How well do first-principles methods describe PdC10N2H10I2 (C2/m)?

Volume. Measurements give 13.68 Å³/atom (293 K, diffraction). Calculations give 12.71 Å³/atom with r²SCAN+rVV10.